First-principles data

formula & space group & functional & average volume per atom [A^3/atom] & experimental value \\
\hline
NiRhIr6 & #225 & DFT-r2SCAN & 13.8 & - \\
LiLu2Te3 & #71 & r²SCAN+rVV10 & 26.8 & - \\
K2TlAs5S9 & #1 & r²SCAN+rVV10 & 26.7 & - \\
Sr2Hg2U3O12 & P-3m1 & DFT-r2SCAN & 14.6 & - \\
Y6PdBr10 & P-1 & r²SCAN+rVV10 & 30.8 & - \\
CuPt3O4 & Pm-3n & DFT-r2SCAN & 11.5 & - \\
Rb4UO5 & #87 & DFT-r2SCAN & 23.7 & - \\
PtGa & P63/mmc & DFT-r2SCAN & 16.9 & - \\
Na2TiSi2O7·2H2O & C2 & DFT-r2SCAN & 10.4 & - \\
PbGe2S4 & Ama2 & r²SCAN+rVV10 & 24.1 & - \\
YScB4C2 & #71 & DFT-r2SCAN & 10.8 & - \\
CsGaOBr2 & #62 & DFT-r2SCAN & 34.3 & - \\
BiB3O6 (BiBO) & #13 & DFT-r2SCAN & 11.4 & BiB3O6 (C2): volume 11.13 Å³/atom (diffraction) \\
NiAs-type MgSe & P63/mmc & DFT-HSE06 & 20.6 & - \\
Cu3Ge4As7 & #5 & DFT-r2SCAN & 21.5 & - \\
ZrZnGaAl & #47 & DFT-r2SCAN & 16.6 & - \\